First-principles data

r2SCAN run on Au2S (Pn-3m) finished: V/N = 25 Å3/atom [experimental value: volume 21.09 Å³/atom (diffraction)]
r2SCAN run on Tl2AgAl3Si3O12 (P6_3) finished: V/N = 15 Å3/atom